First-principles data

Compound, Space group, Case, Functional, Remark, Result, experiment
NiW2, "Fm-3m, no. 225", -, RPBE, doubtful, mean Fermi velocity 3.422 10⁵ m/s, -
Rb4Br3Cl, "Im-3m, no. 229", -, HSE06@PBE, -, calculated smallest direct gap 5.501 eV, -
GeSiO4, P-421m, -, PBEsol, -, volume 8.6 Å³/atom, -
TaReS2Se2, "P-6m2, no. 187", -, PBE+D3(BJ), -, density 8.760 g/cm³; mean distance to the nearest neighbour 2.491 Å; lattice constant a 3.294 Å; lattice constant c 11.88 Å; mean distance from the Re site to its 6 nearest neighbours 2.516 Å, -
trigonal Se, -, -1.6% biaxial strain in the (10-10) plane, PET-OMat-S+D3(BJ) (machine-learned potential), -, volume 25.0 Å³/atom, unstrained Se (P3121): volume 27.26 Å³/atom (diffraction)
TaNbW2S8, "Pmm2, no. 25", +3% biaxial strain in the (010) plane, LDA, doubtful, density of states within about 0.4 eV of the Fermi level 0.406 states/eV per atom, -
InGa2As3, "P3m1, no. 156", +0.8% biaxial strain in the (10-10) plane, GFN1-xTB (tight binding), -, lowest optical phonon at the zone centre (negative if imaginary) 27.57 cm⁻¹, -
L10 FePt, "P4/mmm, no. 123", -, SevenNet-0 (machine-learned potential), -, volume 14.1 Å³/atom, volume 13.80 Å³/atom (diffraction)
Fe2STe, "P-6m2, no. 187", -, PBE, doubtful, lattice constant c 5.376 Å, -
Bi2YAlO6, P4/mmm, -, r2SCAN, -, energy of formation -1.93 eV/atom, -
B6N5P, "P-6m2, no. 187", at 4 GPa, r²SCAN+D3(BJ), doubtful: the gap is so narrow that the bands may be crossed or inverted, calculated band gap 0.11 eV, -
Ca3Ag3P2As, P-6, -, r²SCAN+D3(BJ), -, energy of formation -0.90 eV/atom, -
PbSnO3, P4mm, on the lattice of PbTiO3, HSE06, -, calculated band gap 3.38 eV, "unstrained PbSnO3 (Fd-3m): band gap 2.8 eV (powder, UV-vis diffuse reflectance)"
alpha-LiAlO2, -, -, PBE, -, lowest optical phonon at the zone centre (negative if imaginary) 229.8 cm⁻¹, -
Pb4SSe3, "Imma, no. 74", -, PBEsol, -, energy of formation -0.53 eV/atom, -
MnCoPdNi, "Pmmm, no. 47", -3% biaxial strain in the (100) plane, PBE, -, "density of states within about 0.2 eV of the Fermi level 1.062 states/eV per atom; mean Fermi velocity 2.662 10⁵ m/s; largest spin moment on one atom 3.334 μB; energy relative to the unstrained cell 15.28 meV/atom; mean in-plane stress, positive in tension -6.594 GPa", -
Li2TaNbO6, "C2, no. 5", -, r2SCAN, doubtful, mean electron mass 4.03 m_e, -
HfTa2O6, "P-3m1, no. 164", -, PBEsol, -, energy of formation -2.85 eV/atom, -
LiGdO2, "Pnma, no. 62", -, PBE+U, -, volume 13.2 Å³/atom, -
Hf2TiCN2, "Pm, no. 6", -, PBE, -, calculated band gap 0.00 eV, -
PtNi2, "Immm, no. 71", -1% uniaxial strain along [100], PBEsol, -, "density of states within about 0.2 eV of the Fermi level 1.496 states/eV per atom; mean Fermi velocity 2.727 10⁵ m/s; spin polarisation near the Fermi level -68.19 %; largest spin moment on one atom 0.709 μB; energy relative to the unstrained cell 1.239 meV/atom; uniaxial stress, positive in tension -3.178 GPa", -
Ga3AlP4, "Amm2, no. 38", at 1.5 GPa, GW (G0W0 from PBE), -, calculated smallest direct gap 2.131 eV, -
Zn2GeSiN4, Pc, -, HSE06@PBE, -, calculated smallest direct gap 4.251 eV, -
Al8C3Si3, "Cm, no. 8", -2% biaxial strain in the (001) plane, PBE, -, volume 15.5 Å³/atom, -